tetragonal Fe$_{2}$Co$_{3}$Pd$_{3}$ (space group P4mm), keeping the Fe$_{2}$Co$_{3}$Ni$_{3}$ lattice by PBEsol -> largest spin moment on one atom 2.757 μB
tetragonal Mg$_{2}$ZnO$_{3}$ (space group I4/mmm), (001) biaxial strain, ε$_{∥}$ = +1.6%, ε$_{⊥}$ = 0 by PBE0@PBE -> calculated smallest direct gap 5.496 eV
trigonal CoPdCu (space group P-3m1), (0001) biaxial strain, ε$_{∥}$ = +1.5%, ε$_{⊥}$ = 0 by PW91 -> density of states within about 0.2 eV of the Fermi level 0.965 states/eV per atom, spin polarisation near the Fermi level -64.28 %, largest spin moment on one atom 1.817 μB
rhombohedral Ti$_{2}$Pt$_{2}$GeSi (space group R3m), -1% (11-20) biaxial strain by GLLB-SC -> calculated band gap 1.41 eV
hexagonal Zr$_{3}$P$_{2}$S$_{3}$ (space group P-62m) by PBEsol -> volume 19.1 Å³ per atom
orthorhombic TaNbAs$_{2}$ (space group Imm2), +0.5% (001) biaxial strain by PET-OMat-S (machine-learned potential) (remark: without LO-TO splitting) -> highest zone-center phonon 268 cm⁻¹
monoclinic Ni$_{3}$Sn$_{4}$ (space group C2/m), +0.5% (001) biaxial strain by PBEsol -> density of states within about 0.2 eV of the Fermi level 0.454 states/eV per atom
Sb$_{6}$SSe$_{2}$Te$_{6}$, ultrathin sheet by HSE06 -> calculated band gap 1.17 eV
monoclinic HfTi$_{2}$SiO$_{8}$ (space group C2/m) by SCAN (remark: doubtful) -> electron effective mass 1.14 electron masses
simple cubic Ge (space group Pm-3m) by PBE -> density of states within about 0.2 eV of the Fermi level 0.484 states/eV per atom, mean Fermi velocity 14.10 10⁵ m/s, shear modulus (Hill average) 23.50 GPa, Young's modulus (Hill average) 63.24 GPa, elastic constant C11 145.8 GPa, elastic constant C12 29.32 GPa; vs expt.: Ge (Fd-3m): shear modulus = 54.8 GPa, Young's modulus = 138 GPa
trigonal Si$_{2}$GeSn (space group P3m1), under uniaxial strain of -1.5% in the [11-20] direction by PET-OMat-S (machine-learned potential) -> energy relative to the unstrained cell 1.806 meV/atom, uniaxial stress, positive in tension -1.528 GPa
tetragonal VTaO$_{4}$ (space group I4$_{1}$md), -1% (001) biaxial strain by PBEsol -> density of states within about 0.4 eV of the Fermi level 0.356 states/eV per atom, spin polarisation near the Fermi level 93.14 %, largest spin moment on one atom 1.739 μB, energy relative to the unstrained cell 2.985 meV/atom, mean in-plane stress, positive in tension -4.083 GPa
monoclinic HfSi$_{3}$O$_{8}$ (space group C2/m) by PBEsol -> volume 9.0 Å³ per atom
tetragonal WSi$_{2}$ (space group I4/mmm), -1.5% (100) biaxial strain by PBEsol -> density of states within about 0.2 eV of the Fermi level 0.086 states/eV per atom, energy relative to the unstrained cell 10.93 meV/atom, mean in-plane stress, positive in tension -8.685 GPa
FeB-type HfSi, under uniaxial strain of -2% in the [100] direction by MACE-MPA-0 (machine-learned potential) -> energy relative to the unstrained cell 4.325 meV/atom, uniaxial stress, positive in tension -4.019 GPa
tetragonal InAlN$_{2}$ (space group I-42d) by HSE06@PBE -> calculated band gap 2.50 eV; vs expt.: Al0.5In0.5N (alloy, wurtzite, P63mc): optical gap = 2.56 eV (film, sputtered on sapphire, degenerate n-type 10^20-10^21 cm-3, Burstein-Moss shifted)
cubic CaMgGe (space group F-43m), -3% (111) biaxial strain by SevenNet-0 (machine-learned potential) -> volume 25.4 Å³ per atom
monoclinic TaVO$_{5}$ (space group P2$_{1}$/m), under uniaxial strain of -3% in the [100] direction by HSEsol -> calculated band gap 2.83 eV
monoclinic WSe$_{3}$ (space group P2$_{1}$/c) by PBEsol (remark: doubtful: it includes the strain energy of another functional's geometry) -> formation energy -0.05 eV per atom
Al4 Ga1 In1 P6 (space group C222), +1.5% uniaxial strain along [010] by GW (G0W0@PBE) -> calculated band gap 2.15 eV
Sc2GaAlO6 (space group R3) by PBEsol -> electron effective mass 0.70 electron masses
cubic GaRu$_{2}$Al (space group Fm-3m), keeping the GaNi$_{2}$Al lattice by PBEsol (remark: without LO-TO splitting) -> highest zone-center phonon 397 cm⁻¹
YbNiSb (space group F-43m) by PBEsol -> volume 20.5 Å³ per atom; vs expt.: volume = 20.23 Å³/atom (diffraction)
rhombohedral MnS (space group R-3m) by PBEsol -> volume 16.0 Å³ per atom; vs expt.: MnS (F-43m): volume = 21.95 Å³/atom (diffraction)